First-principles data

According to rev-vdW-DF2, MoW3Te8 [Imm2] (-1.5% uniaxial strain along [001]) has a mean atomic volume of 25.2 A^3/atom.
According to DFT (PBEsol), VSnS4 [Cmmm] (at 2 GPa) has a mean atomic volume of 19.8 A^3/atom.
At the MACE-MPA-0 (machine-learned potential) level, Ca2ZrTaO6 [P4/mmm] shows an enthalpy of formation of -3.07 eV/atom.
According to hybrid DFT (HSE06), a sheet of VBr3 (+0.5% biaxial strain in its plane) has an ionization potential (IP) of 7.23 eV.
According to RPBE+D3, KLaSi4 [Pmmm] (+3% biaxial strain in the (100) plane) has a DOS within ~0.2 eV of EF of 0.412 states/eV per atom.
At the DFT (PBE) level, V2PBr [Amm2] (at 5 GPa) shows a lattice constant a of 6.581 angstrom, a cell parameter along the b axis of 3.241 angstrom, a unit-cell edge length c of 5.851 angstrom, a ρ_calc of 5.662 g/cm³, an average nearest-neighbour interatomic distance of 2.384 angstrom and a shortest bond length from P to its first coordination sphere of 2.294 angstrom.
According to PBEsol0, SnSSe [C2/m] (-2% uniaxial strain along [010]) has a calculated E_gap of 1.85 eV. As measured, SnSSe (alloy, P-3m1) has a band gap of 1.59 eV (nanostructure, diffuse reflectance).
At the DFT (PBEsol) level, antiperovskite Mn3PdN (remark: not the ground state) shows a DOS within ~0.2 eV of EF of 0.870 states/eV per atom, a spin polarization near the Fermi level of 5.04 %, a max. atomic spin moment ms of 2.768 μB, an orientationally averaged unscreened plasma frequency of 3.891 eV and a product of resistivity and electron mean free path, averaged over directions of 10.94 10⁻¹⁶ Ω m².
According to PBE+D3(BJ), ZrSe2 [P-3m1] (-4.5% uniaxial strain along [11-20]) has a lattice constant a of 3.714 angstrom, a unit-cell edge length c of 6.062 angstrom, a ρ_calc of 5.875 g/cm³, an average nearest-neighbour interatomic distance of 2.662 angstrom, a shortest bond length from Zr to its first coordination sphere of 2.662 angstrom and a longest Zr bond length in the first coordination shell of 2.688 angstrom. In the lab, unstrained ZrSe2 (CdI2 type, P-3m1) shows a = 3.79, c = 6.18 Å. In the lab, unstrained ZrSe2 (hexagonal, P-3m1) shows a density of 5.48 g/cm³.
According to DFT (PBEsol), TaNbC2 [C2/c] has a DOS within ~0.4 eV of EF of 0.337 states/eV per atom and a configurational energy (C2/m ordering taken as zero) of 0.067 meV atom⁻¹.
According to DFT (r2SCAN), PtPdSi2 [Pmn2_1] has a lattice constant a of 3.547 angstrom, a cell parameter along the b axis of 5.585 angstrom, a unit-cell edge length c of 6.035 angstrom, a ρ_calc of 9.934 g/cm³, an average nearest-neighbour interatomic distance of 2.426 angstrom and a shortest bond length from Si to its first coordination sphere of 2.415 angstrom.
At the PET-OMat-S (machine-learned potential) level, Cr3RuAs4 [P2/m] shows an enthalpy of formation of -0.14 eV/atom.